Calculations on Ge7C in Cm with PET-OMat-S (machine-learned potential) yield a shear modulus (Hill average) of 47.99 GPa and a Young's modulus (Hill average) of 116.6 GPa.

Calculations on cubic GaSb with GGA-PBEsol yield a shear modulus (Hill average) of 30.51 GPa, a Young's modulus (Hill average) of 76.25 GPa, an elastic constant C11 of 79.94 GPa, an elastic constant C12 of 36.22 GPa, an elastic constant C44 of 38.13 GPa and a Poisson's ratio (Hill average) of 0.250. Experiment gives GaSb (F-43m) a shear modulus of 35.4 GPa (zincblende, isotropic polycrystal average), a Young's modulus of 88 GPa (zincblende, isotropic polycrystal average), a C11 of 88.4 GPa (at 298 K, from ultrasonic wave velocities), a C12 of 40.3 GPa (cubic), a C44 of 43.2 GPa (cubic) and a Poisson's ratio of 0.248 (isotropic average of measured elastic constants).